Computed values

## nickel arsenide (NiAs) (Fm-3m)
revPBE results
mean atomic volume: 15.2 Å³/atom
observed: NiAs (P63/mmc): volume 14.07 Å³/atom (diffraction)

## BiGaO3 (R-3)
SevenNet-0+D3(BJ) (machine-learned potential) results
remark: doubtful: it relaxed to a cell whose proportions differ from the given one's by over 8%
frequency of the lowest Γ-point optical mode (negative values denote imaginary frequencies): 97.74 cm-1

## Hf3SSe5 (R3), biaxial ε_∥ = -0.5%, (0001) plane
optB88-vdW results
hole conductivity effective mass (directional harmonic mean): 0.283 mₑ
energy relative to the unstrained structure: 0.569 meV atom⁻¹
average in-plane stress (tensile positive): -0.728 GPa

## CuSe2O5 (C2/c), -0.75% biaxial strain in the (010) plane
LDA+U results
remark: not the ground state
max. atomic spin moment m_s: 0.000 Bohr magnetons
observed: CuSe2O5 (C2/c): ordered moment 0.52 μB (for Cu, at 6 K, by neutron diffraction, on a single crystal)

## 2H-silicon carbide (P6_3mc), biaxial ε_∥ = -0.75%, (10-10) plane
GW (G0W0 from PBEsol) results
calculated minimum direct band gap: 4.959 eV
observed: unstrained SiC (cubic, F-43m): smallest direct gap 6.0 eV (300 K)

## Pt4Se4Te6Ti (P3m1)
vdW-DF-cx results
formation energy from the elements: -0.36 eV/atom

## ordered InTe0.5Se0.25S0.25 (P3m1), uniaxial [11-20] strain of -0.5%
PBE+D3 results
mean atomic volume: 32.5 Å³/atom

## AlCoCuTi (P4mm), biaxial ε_∥ = +0.8%, (001) plane
DFT-PBEsol results
ε_zz (z normal to the (001) plane): -0.923 %